Simulation summary

Formula; Space group; System; experiment; Theory; Remark; Result
rhombohedral Ge2Si3C3Sn2; No. 160; -; -; PET-OMat-S (machine-learned potential); -; formation enthalpy 0.43 eV atom⁻¹
orthorhombic Zn2TlNaF6; No. 25; at 7.5 GPa; -; WC; -; electron effective mass m* 0.58 m_0
Ta3CN2; Imm2; -; -; PBEsol; -; volume 11.5 A^3/atom
tetragonal NbTiCN; No. 123; -; -; PBE; -; formation enthalpy -1.07 eV atom⁻¹
L12 AuPd3; No. 221; +1% biaxial strain in the (110) plane; -; EAM (force field); without LO-TO splitting; highest optical phonon frequency at Γ 189 cm⁻¹
orthorhombic Cr3WO8; No. 65; -; -; PBE; doubtful: it includes the strain energy of another functional's geometry; formation enthalpy -2.07 eV atom⁻¹
ferroelectric caesium dihydrogen phosphate; -; -0.8% biaxial strain in the (001) plane; -; PBEsol; -; calculated bandgap 5.36 eV
SrPbZr2O6; I-42m; -; -; r²SCAN; -; "cell length a 5.788 Å; lattice constant c 8.376 Å; mass density 6.786 g cm⁻³; nearest-neighbor distance averaged over all atoms 2.202 Å"
trigonal FeLiNa2F6; No. 164; -; -; SevenNet-0 (machine-learned potential); without LO-TO splitting; highest optical phonon frequency at Γ 586 cm⁻¹
spinel trisilicon tetranitride; -; -; band gap 5.05 eV; PBEsol; -; calculated lowest direct band-gap energy E_dir 3.272 eV
trigonal PtK2C2; No. 164; +5.4% shear strain between [11-20] and [1-100]; -; PBE; -; "nearest-neighbor distance averaged over all atoms 2.112 Å; shortest Pt–neighbor distance in the first coordination shell 1.972 Å; longest Pt–X distance (X = first-shell neighbor) 1.972 Å"
monoclinic NaSb; No. 14; +1.5% uniaxial strain along [100]; "NaSb (P21/c): a = 6.8, b = 6.34, c = 12.48 Å (experimental cell quoted from Crystal Structures 1, on the paper's own axes); unstrained NaSb (monoclinic, P21/c): density 4.03 g/cm³ (calculated density)"; PBE; -; "cell length a 6.899 Å; unit-cell parameter b 6.388 Å; lattice constant c 12.56 Å; mass density 3.937 g cm⁻³; nearest-neighbor distance averaged over all atoms 3.080 Å; shortest Sb–neighbor distance in the first coordination shell 2.894 Å"